DFT results

Formula & Space group & System & Theory & Result & experiment \\
\hline
Fe-Co-Pt-Ni compound Fe6CoPtNi2 & P4mm, #99 & - & MACE-MPA-0 (machine-learned potential) & lowest optical phonon at the zone centre (negative if imaginary) 61.40 cm⁻¹ & - \\
WZ InAs & - & (0001) in-plane biaxial strain of -3% & PBE & lowest optical phonon at the zone centre (negative if imaginary) 37.93 cm⁻¹ & - \\
GeSO3 & P2_1/m, #11 & - & PBEsol & lowest optical phonon at the zone centre (negative if imaginary) 73.72 cm⁻¹ & - \\
TiW & Cmmm & +2.4% uniaxial strain along [001] & PBE & lowest optical phonon at the zone centre (negative if imaginary) 140.1 cm⁻¹ & - \\
ordered InP0.5Sb0.5 & R3m, #160 & - & SevenNet-l3i5 (machine-learned potential) & lowest optical phonon at the zone centre (negative if imaginary) 45.44 cm⁻¹ & - \\
cotunnite-type MgH2 & - & - & PBEsol & lowest optical phonon at the zone centre (negative if imaginary) 132.4 cm⁻¹; mean electronic relative permittivity 5.995; long-wavelength refractive index (mean over directions) 2.448 & MgH2 (alpha, rutile type, P42/mnm): refractive index 1.95 (at 589.3 nm, in the basal plane, optical measurement) \\
CsRbHfCl6 & F-43m & - & PBE & lowest optical phonon at the zone centre (negative if imaginary) 18.88 cm⁻¹; mean electronic relative permittivity 2.717; long-wavelength refractive index (mean over directions) 1.649; birefringence (extraordinary less ordinary index) 0.000 & - \\
TiSiO4 & R-3m, #166 & - & PBE & lowest optical phonon at the zone centre (negative if imaginary) -159.0 cm⁻¹ & - \\